PET-OMat-S (machine-learned potential) run on trigonal TaTi2C2N [P-3m1] finished: polycrystalline shear modulus in the Voigt-Reuss-Hill approximation = 165.5 GPa, Hill-averaged Young's modulus = 410.9 GPa, C11 = 481.6 GPa, C12 = 155.4 GPa, C13 = 163.9 GPa, C33 = 453.6 GPa
GGA-PBEsol run on tetragonal In2PN [P-4m2] finished: enthalpy of formation = 0.0 eV atom⁻¹
r2SCAN+D3(BJ) run on rock-salt MgTe finished: V/N = 26 Å³/atom; vs experimental value: MgTe (P63mc): volume = 32.42 Å³/atom (diffraction)
GGA-PBE run on rock-salt NaBr [Fm-3m] finished: V/N = 27 Å³/atom; vs experimental value: volume = 26.65 Å³/atom (305 K, diffraction)
PET-OMAD-S (machine-learned potential) run on gamma-TiAl, +1.5% biaxial strain parallel to (001) finished: lowest zone-center optical phonon frequency (negative if imaginary) = 271.7 cm⁻¹
B3LYP run on cubic TiCoAs [F-43m], at the lattice parameters of TiCoSb finished: net magnetic moment μ = 0.0 μB/atom
GGA-PBEsol run on rhombohedral ZrTaSi2 [R-3m] finished: V/N = 18 Å³/atom
GGA-PBEsol run on rhombohedral MgGeO3 [R-3c] (remark: doubtful) finished: orientationally averaged effective hole mass (harmonic average) = 1.037 mₑ
WC run on hexagonal NbZrN2 [P-6m2] finished: V/N = 11 Å³/atom
GGA-PBEsol run on half-Heusler TiPtGe [F-43m] finished: polycrystalline shear modulus in the Voigt-Reuss-Hill approximation = 64.11 GPa, Hill-averaged Young's modulus = 170.6 GPa, C11 = 223.8 GPa, C12 = 139.8 GPa, C44 = 85.14 GPa
GGA-PBEsol run on trigonal Bi2O2S [P-3m1] (remark: without LO-TO splitting) finished: highest-frequency Γ mode without LO–TO splitting = 376 cm⁻¹
MACE-MPA-0 (machine-learned potential) run on trigonal AlNbCO [P3m1] finished: polycrystalline shear modulus in the Voigt-Reuss-Hill approximation = 28.76 GPa, Hill-averaged Young's modulus = 81.35 GPa, C11 = 187.0 GPa, C12 = 117.1 GPa, C13 = 135.4 GPa, C33 = 337.9 GPa
HSE06@PBE run on α-Zr2N2S, +3% biaxial strain parallel to (0001) finished: computed minimum direct energy gap = 2.580 eV
PBE+D3(BJ) run on wurtzite AlN [P63mc], -2% biaxial strain parallel to (0001) finished: V/N = 10 Å³/atom; vs experimental value: unstrained AlN (P63mc): volume = 10.43 Å³/atom (diffraction)
vdW-DF-cx run on rhombohedral Sr2NH [R-3m], -1.2% [11-20] uniaxial strain finished: V/N = 19 Å³/atom
PET-OMat-S (machine-learned potential) run on C15 HfZn2 [Fd-3m], +1.6% biaxial strain parallel to (001) finished: V/N = 17 Å³/atom; vs experimental value: unstrained HfZn2 (Fd-3m): volume = 16.34 Å³/atom (diffraction)
PET-OMAD-S (machine-learned potential) run on face-centered cubic Rh finished: isotropic Poisson ratio (VRH) = 0.234, polycrystalline P-wave velocity = 6.355 km s⁻¹, transverse acoustic velocity vT in polycrystalline form = 3.745 km s⁻¹, θD from the mean sound velocity = 519.2 K; vs experimental value: Poisson's ratio = 0.27, longitudinal speed of sound = 6 km/s, transverse speed of sound = 3470 m/s, Debye temperature = 480 K (compiled low-temperature limit)
r²SCAN run on chalcopyrite CuTlS2 finished: volumetric mass density = 6.197 g cm⁻³, average nearest-neighbor distance ⟨dNN⟩ = 2.370 Å, cell length a = 5.623 Å, length of lattice vector c = 11.26 Å, average S-site bond length (2 nearest neighbors) = 2.296 Å; vs experimental value: density = 6.32 g/cm³ (chalcopyrite), a = 5.58, c = 11.17 Å (chalcopyrite, 298 K)
PET-OMAD-S (machine-learned potential) run on rhombohedral TlBiS2 [R-3m] finished: C44 = 28.97 GPa, isotropic Poisson ratio (VRH) = 0.284, polycrystalline P-wave velocity = 3.076 km s⁻¹, transverse acoustic velocity vT in polycrystalline form = 1.691 km s⁻¹, θD from the mean sound velocity = 189.2 K
GGA-PBE run on wurtzite ZnO, P = 4 GPa finished: V/N = 12 Å³/atom; vs experimental value: ZnO (P63mc) at ambient pressure: volume = 11.80 Å³/atom (diffraction)
GGA-PBEsol run on hexagonal TaAl2 [P6/mmm] (remark: without LO-TO splitting) finished: highest-frequency Γ mode without LO–TO splitting = 383 cm⁻¹
GGA-PBEsol run on 2H-SiC [P63mc], +2% biaxial strain in the (0001) plane finished: bulk modulus K = 193 GPa; vs experimental value: unstrained SiC (β (cubic), F-43m): bulk modulus = 224 GPa
GGA-PBEsol run on Ca2ZnN2 [I4/mmm], at 4 GPa finished: lowest zone-center optical phonon frequency (negative if imaginary) = 163.8 cm⁻¹, orientation-averaged phonon thermal conductivity at 300 K = 15.52 W/(m K), in-plane (⊥ c) lattice thermal conductivity at 300 K = 13.92 W/(m K), lattice thermal conductivity κL along c at 300 K = 18.71 W/(m K), lattice thermal conductivity (κxx + κyy + κzz)/3 at 300 K with one isotope per element = 16.72 W/(m K)
GLLB-SC run on antifluorite Rb2S finished: computed E_gap = 5.5 eV